First-principles data

Task: estimate the r²SCAN+rVV10 result for Ba3Bi2 in Pnma.
Answer: K0 25 GPa

Task: estimate the DFT-r2SCAN result for zirconium tungsten nitride (ZrWN₂) in Pnma.
Answer: K0 302 GPa

Task: estimate the r²SCAN+U+rVV10 result for rhombohedral FeF₃.
Answer: K0 34 GPa
As measured, it has a bulk modulus of 14 GPa (time-of-flight neutron powder diffraction to 8.28 GPa).

Q: What does DFT-r2SCAN give for strontium telluride (SrTe) in P6₃/mmc?
A: The K0 is 35 GPa.
Experiment gives SrTe (Fm-3m) a bulk modulus of 40 GPa.

Q: What does DFT-r2SCAN give for tantalum manganese nickel arsenide (TaMn₇Ni₈As₈) in F4̄3m?
A: The K0 is 134 GPa.

Q: What does DFT-PBEsol give for La₂₀Mn₈AgC₁₂Sb₇ in Fm3̄m?
A: The K0 is 73 GPa.

Task: estimate the DFT-r2SCAN result for Ca2PbSnTeSe3 in Pmmm.
Answer: K0 49 GPa

Q: What does r²SCAN+D4 give for HgSbSe in R3̄m?
A: The K0 is 47 GPa.